DFT results

La₂Y₂O in P4/mmm, no. 123 was studied in r2SCAN, where its mean atomic volume equals 26.2 Å^3/atom. Within r2SCAN+rVV10, Zn₃Ta₂O₈ in C2/c, no. 15 is found to have a mean atomic volume of 12.1 Å^3/atom. Measurements on Zn3Ta2O8 (C2/c) find a volume of 12.26 Å³/atom (diffraction).